Task: estimate the r2SCAN+rVV10 result for BaCuScS3 (space group Cmcm).
Answer: volume per atom 21 Å^3/atom

Q: What does r2SCAN give for YFeAl4 (space group P21/m)?
A: The volume per atom is 17 Å^3/atom.

Task: estimate the r2SCAN result for CrIr3 (space group P-6m2).
Answer: volume per atom 14 Å^3/atom

Task: estimate the r2SCAN+rVV10 result for Nb3N2 (space group R-3c).
Answer: volume per atom 12 Å^3/atom

Q: What does r2SCAN give for La2GaAs (space group Cmcm)?
A: The volume per atom is 30 Å^3/atom.

Q: What does r2SCAN+rVV10 give for Ag2HgGeTeS3 (space group P1)?
A: The volume per atom is 24 Å^3/atom.

Task: estimate the r2SCAN result for BaCu2Ge (space group R-3m).
Answer: volume per atom 22 Å^3/atom

Task: estimate the r2SCAN+rVV10 result for SbAs3Te6 (space group P21/m).
Answer: volume per atom 31 Å^3/atom

Q: What does r2SCAN give for BaSb3 (space group C2/m)?
A: The volume per atom is 36 Å^3/atom.

Task: estimate the r2SCAN result for La2AgZn3 (space group Fmmm).
Answer: volume per atom 23 Å^3/atom

Q: What does r2SCAN give for Ge5Te6 (space group R-3)?
A: The volume per atom is 31 Å^3/atom.

Q: What does r2SCAN0 give for TlBH4 (space group P42/nmc)?
A: The volume per atom is 13 Å^3/atom.

Q: What does r2SCAN give for BaGa2B2O7 (space group Cmcm)?
A: The volume per atom is 12 Å^3/atom.
Measurements on it find a volume of 12.36 Å³/atom (diffraction).

Task: estimate the r2SCAN result for YCuS2 (space group P6_3/mmc).
Answer: volume per atom 25 Å^3/atom
Experimentally, YCuS2 (Pnma) has a volume of 21.06 Å³/atom (diffraction).

Q: What does r2SCAN give for Li2Ag7Ga3 (space group I4/mmm)?
A: The volume per atom is 16 Å^3/atom.

Task: estimate the r2SCAN result for MgCo4Zn (space group F-43m).
Answer: volume per atom 13 Å^3/atom

Q: What does PBEsol give for γ-Nb4N3 (space group I4/mmm)?
A: The volume per atom is 12 Å^3/atom.

Task: estimate the HSE06 result for Sm2MoO6 (space group C2/c).
Answer: volume per atom 14 Å^3/atom

Task: estimate the vdW-DF-cx result for silicon monotelluride (space group Cmc2_1).
Answer: volume per atom 27 Å^3/atom

Task: estimate the r2SCAN+rVV10 result for Cs3ErF6 (space group C2/m).
Answer: volume per atom 23 Å^3/atom

Task: estimate the r2SCAN+rVV10 result for CuHf4N3 (space group R-3m).
Answer: volume per atom 13 Å^3/atom

Task: estimate the r2SCAN result for ScZr2Ga2 (space group P4/mbm).
Answer: volume per atom 20 Å^3/atom

Task: estimate the HSE06 result for MgBeGe2P4 (space group I-4).
Answer: volume per atom 20 Å^3/atom

Q: What does r2SCAN give for K2Cd3GeAs4 (space group Cm)?
A: The volume per atom is 27 Å^3/atom.